DFT results

BiSb5Tl6 [#115] by optB88-vdW → atomic volume 41 A^3/atom
As2MgO8Si [#38], uniaxial strain ε = -1% along [010] by DFT-r2SCAN → maximum distance from Si to its first-shell neighbors 1.876 Å, mean transverse strain ε_trans 0.243 %
hexagonal diamond Sn [P63/mmc] by PET-OMat-S (machine-learned potential) → GH 20.99 GPa, isotropic Young's modulus in the Voigt–Reuss–Hill (VRH) scheme 52.95 GPa, C11 67.71 GPa, C12 27.91 GPa, C13 16.49 GPa, C33 75.68 GPa [observed: Sn (I41/amd): shear modulus 18 GPa, Young's modulus 45 GPa (293 K)]
LiCl (lithium chloride) [#139] by r2SCAN+D3(BJ) → atomic volume 19 A^3/atom [observed: LiCl (Fm-3m): volume 17.00 Å³/atom (diffraction)]
GdSmB12 [P4/mmm] by PBE+U → atomic volume 10 A^3/atom
SrO2 (strontium peroxide) [#139], fixed BaO2 cell by HSE06@PBE → calculated energy band gap 4.6 eV
h-BN [P63/mmc], +1.6% uniaxial strain along [11-20] by DFT (LDA) → lowest Γ-point phonon frequency excluding acoustic modes (imaginary reported as negative) 60.02 cm^-1
wurtzite magnesium sulphide by PET-MAD-S 1.6+D3(BJ) (machine-learned potential) → atomic volume 22 A^3/atom [observed: MgS (Fm-3m): volume 17.61 Å³/atom (diffraction)]
GeO4Zr [#14] by MACE-MPA-0 (machine-learned potential) → lowest Γ-point phonon frequency excluding acoustic modes (imaginary reported as negative) 61.60 cm^-1
Mo2SSe3, two-dimensional (2D) nanosheet by DFT-r2SCAN → electron effective mass m* 0.49 m₀
Al3N4Sc [#156], external pressure of 16 GPa by DFT-PBEsol → lowest Γ-point phonon frequency excluding acoustic modes (imaginary reported as negative) 113.1 cm^-1, ⟨ε∞⟩ 5.273, mean long-wavelength refractive index 2.296, optical anisotropy Δn (ne − no) -0.012
GeRu4Si3 [#146] by B3PW91 → calculated energy band gap 1.1 eV
wurtzite indium(III) phosphide [#186] by MACE-MPA-0+D3(BJ) (machine-learned potential) → GH 27.95 GPa, isotropic Young's modulus in the Voigt–Reuss–Hill (VRH) scheme 73.80 GPa, C11 109.0 GPa, C12 59.97 GPa, C13 39.42 GPa, C33 119.7 GPa [observed: InP (F-43m): shear modulus 34 GPa; InP (zincblende, F-43m): Young's modulus 93.8 GPa (isotropic polycrystal average)]
LaPtBi (lanthanum platinum bismuthide) [#216], fixed LuPtBi cell by DFT-HSE06 → calculated smallest direct gap 1.087 eV
MgZnO2 [Cmmm], +0.8% biaxial strain in the (001) plane by DFT-PBE → lowest Γ-point phonon frequency excluding acoustic modes (imaginary reported as negative) 73.52 cm^-1
CaHgOS [#186] by SevenNet-0 (machine-learned potential) → bulk modulus B 68 GPa
Al4MgTe8Zn [#216] by DFT-PBE → E_form -0.4 eV per atom
Ga4MgO8Zn [#216] by DFT-PBEsol → atomic volume 10 A^3/atom
Cu2AuSn [Fm-3m], on the lattice of Cu2CoSn by DFT-r2SCAN (remark: doubtful) → N(E) within ~0.2 eV of EF 0.197 states/eV per atom, mean carrier speed at the Fermi energy 13.32 10⁵ m/s
Mo2SnTe6 [#164] by rev-vdW-DF2 → density 7.337 g/cc, average distance from each atom to its closest neighbor 2.853 Å, cell parameter a 3.642 Å, c lattice constant 21.20 Å, mean Mo-site bond distance (CN = 6) 2.760 Å
CdSe [F-43m], on the lattice of CdS by DFT-PBEsol → mh* (harmonic average over directions) 0.164 m₀ [observed: unstrained CdSe (P63mc): hole mass 0.6 m_e (density-of-states)]
Al4AsInSb4 [#160] by MACE-MPA-0 (machine-learned potential) → atomic volume 30 A^3/atom
Nb (niobium metal) by DFT-r2SCAN → N(E) within ~0.2 eV of EF 1.470 states/eV per atom, mean carrier speed at the Fermi energy 5.759 10⁵ m/s, direction-averaged Drude plasma frequency 9.187 eV, orientation-averaged ρλ product 3.993 10⁻¹⁶ Ω m² [observed: plasma energy 7.21 eV (from infrared Drude fit, optical), product of resistivity and mean free path 3.72 10⁻¹⁶ Ω m² (the material constant of Mayadas et al.)]
Ge5Si3 [#160] by DFT (LDA) (remark: doubtful: the gap is so narrow that the bands may be inverted) → mh* (harmonic average over directions) 0.108 m₀